How well do first-principles methods describe CaSiO3 (C2/c)?

### Bulk modulus
| source | value | notes |
|---|---|---|
| DFT (r2SCAN) | 80 GPa | calculated |
| expt. | 86 GPa | single crystal, single-crystal X-ray diffraction in a diamond-anvil cell to 9.94 GPa |